rev-vdW-DF2 run on W2Mo2SeTe7 in P3m1, neutral Mo vacancy (site 2 of 2), 36-atom cell, from the pure elements finished: formation energy = 3.3 eV
DFT-PBE run on TiO2(001) in Pnma, 18.1 Å thick layer finished: IP = 6.6 eV [measured: TiO2 (P42/mnm): ionisation energy 7.57 eV (single crystal, (001) face, UPS work function plus XPS valence-band edge)]
PET-OMAD-S (machine-learned potential) run on Li3Pb in Fm-3m, neutral Pb vacancy, Pb-rich limit, 32-atom supercell finished: formation energy = 1.2 eV
MACE-MPA-0 (machine-learned potential) run on AuCu(11-20) in P-6m2, 8.6 Å thick layer finished: surface energy γ = 0.9 J m⁻²
DFT-r2SCAN run on Ti2SeS(100) in Imm2, 10.0 Å thick layer finished: work function Φ = 3.7 eV
PBEsol+D3(BJ) run on B2NAs in C2/m, C substituting for N, 25% C doping finished: DOS within ~0.4 eV of E_F = 0.161 states/eV per atom
DFT-PBE run on Cd2ZnS3(100) in I-4m2, 6.1 Å thick layer finished: avg. NN distance r_NN = 2.421 Å, slab thickness d between the centres of the outermost atoms = 4.421 Å, shortest interatomic distance d_min = 2.320 Å
HSEsol run on ScAlN2(110) in P4/mmm, 6.5 Å thick layer finished: computed smallest valence-to-conduction band gap at the same k-point = 2.272 eV
DFT-PBE run on NiFe(11-20) in P-6m2, 6.2 Å thick layer (remark: doubtful: it includes the strain energy of another functional's geometry) finished: surface energy γ = 2.4 J m⁻²
DFT-PBEsol run on MgZnSiO4 in I2_12_12_1, neutral Si vacancy, supercell size: 28 atoms, reference: pure elements finished: formation energy = 14.7 eV
PET-OMAD-S (machine-learned potential) run on Nb4Se7Te in P3m1, Sc substituting for Nb (site 4 of 4), 1 in 12 (remark: doubtful: it includes the strain energy of another functional's geometry) finished: substitution energy E_sub = -0.6 eV
HSE06@PBE run on θ-Al2O3(110), 11.4 Å thick layer finished: CBM depth below vacuum = 2.8 eV [measured: Al2O3 (phase not stated): electron affinity 1.92 eV]
DFT-PBE run on TiNbCN in P4/mmm, neutral C vacancy, cell size N_atoms = 32 finished: DOS within ~0.4 eV of E_F = 0.419 states/eV per atom
DFT (LDA) run on CoNiAl2 in P4/mmm, (110) surface, 8.2 Å film finished: work function Φ = 4.9 eV
r2SCAN+rVV10 run on ScInNb2S4Se4 in Cm, sheet, 2 layers finished: DOS within ~0.2 eV of E_F = 0.118 states/eV per atom
HSE06@PBE run on NaCl-type NaBr(001), 11.9 Å thick layer finished: computed smallest valence-to-conduction band gap at the same k-point = 5.408 eV [measured: bulk NaBr (rock-salt, Fm-3m): band gap 7.5 eV (approximate)]
r2SCAN+D3(BJ) run on Si3Ge3N8 in Pm, neutral Si vacancy (site 1 of 3), 28-atom cell, from the pure elements (remark: doubtful: it includes the strain energy of another functional's geometry) finished: formation energy = 12.0 eV
LDA+U run on magnetite (Fe3O4), Zn substituting for Fe (4-fold site), 1 out of 12 finished: DOS within ~0.4 eV of E_F = 0.221 states/eV per atom, spin polarization near E_F = -96.57 %, net spin magnetic moment per cell = 22 μB, largest local spin magnetic moment μ_spin = 3.931 μB
PET-OMat-S (machine-learned potential) run on SnCSi4 in Cm finished: polycrystalline transverse sound velocity = 3.443 km/s, θ_D^el = 421.8 K
DFT-PBE run on FeNi5Ga2N2 in I4/mmm finished: mass density = 7.892 g/cm^3, avg. NN distance r_NN = 2.048 Å, lattice parameter a = 5.376 Å, unit-cell parameter c = 7.524 Å, average distance between Fe and its 2 nearest neighbours = 1.881 Å, average distance between Ni and its 2 nearest neighbours = 1.897 Å
DFT-PBE run on HfZrN2 in P-1, neutral N vacancy (next to 2 Hf and 4 Zr), 32-atom cell finished: DOS within ~0.4 eV of E_F = 0.337 states/eV per atom
PBE+D3(BJ) run on LiO4I in I4_1/a, 2D slab, thickness of 3 layers finished: CBM depth below vacuum = 6.7 eV
HSE06@PBE run on KBiS2, (11-20) film, about 10 Å thick, with Ag for the outermost K finished: computed smallest valence-to-conduction band gap at the same k-point = 1.464 eV
DFT-PBEsol run on FeB-type TiSi(010), 7.2 Å thick layer finished: work function Φ = 4.0 eV
DFT-PBEsol run on HfTa2Ge2Si4(001) in C222, 20.1 Å thick layer finished: avg. NN distance r_NN = 2.604 Å, slab thickness d between the centres of the outermost atoms = 18.14 Å, shortest interatomic distance d_min = 2.552 Å
DFT-PBEsol run on Al4In2P2As3Sb in Cm finished: direction-averaged hole mass m_h (harmonic mean) = 0.191 m_e, mixing energy relative to In6P2As3Sb and Al6P2As3Sb in the Cm structure = 9.635 meV/atom
DFT-PBEsol run on In6PAs5 in P3m1, neutral As vacancy (site 2 of 5), 36-atom cell, from the pure elements finished: formation energy = 2.5 eV
DFT-r2SCAN run on AlIn2GaO6 in P-6m2 finished: computed largest energy gap near the Fermi level = 2.513 eV, computed HOMO-LUMO energy gap ΔE_HL = 2.513 eV
PBE+D3(BJ)-ATM run on In2SeS in P-3m1, sheet, 1 layer finished: computed band gap = 1.7 eV
DFT-PBEsol run on In2AlPAs2 in P3m1, neutral As vacancy (next to 1 Al and 3 In), 24-atom cell (remark: doubtful: the moment doesn't fit the electron count, so bands are partly filled on this k-mesh) finished: net spin magnetic moment per cell = 0.510 μB, largest local spin magnetic moment μ_spin = 0.034 μB
DFT-r2SCAN run on WZ InAs(10-10), 14.9 Å thick layer finished: CBM depth below vacuum = 4.4 eV [measured: InAs (cubic, F-43m): electron affinity 4.9 eV]
DFT (LDA) run on TiTaCo3Al3 in P-4m2, neutral antisite Ti on the Ta sublattice, supercell size: 32 atoms, reference: pure elements (remark: doubtful: it includes the strain energy of another functional's geometry) finished: formation energy = -0.7 eV